DFT results

| Compound | Space group | System | Theory | E_form [eV/atom] | experiment |
|---|---|---|---|---|---|
| Y2AuGa3 | P3m1 | - | r²SCAN | -0.82 | - |
| ZnCoFe4O8 | R3m | - | r²SCAN | -1.59 | - |
| Ba3Rh(CN)3 | P63/m | - | r²SCAN | -0.74 | - |
| NbSeS | P-3m1 | - | rev-vdW-DF2 | -1.00 | - |
| La4AuTe3 | Pm-3m | - | r2SCAN+rVV10 | -1.54 | - |
| Sr2RuTaO6 | C2/m | - | r²SCAN | -2.75 | - |
| CdZn7Se8 | F-43m | - | r²SCAN | -0.83 | - |
| Bi2TiO5 | P21 | no spin | r²SCAN | -2.02 | - |
| Ca5Hg3 | I4/mcm | - | r2SCAN+rVV10 | -0.48 | formation enthalpy -360 kJ/mol (298 K, Knudsen effusion mass spectrometry) |
| HfTi2C3 | Immm | - | PBEsol | -0.89 | - |
| Hf3TlN | Pm-3m | - | r²SCAN | -0.65 | - |
| Ra2VO4 | I4/mmm | - | r2SCAN+U | -2.80 | - |
| Ni2MnGa | Fm-3m | - | r²SCAN | -0.38 | formation enthalpy -119 kJ/mol (give or take 0.04, by high-temperature direct reaction calorimetry) |
| Ba2In5P5 | Pnma | - | r2SCAN+rVV10 | -0.70 | - |
| Cu8Ga7SbO16 | C2/m | - | r2SCANh | -1.41 | - |
| wurtzite InN | P63mc | - | HSE06 | 0.07 | formation enthalpy -4.8 kcal/mol (298 K) |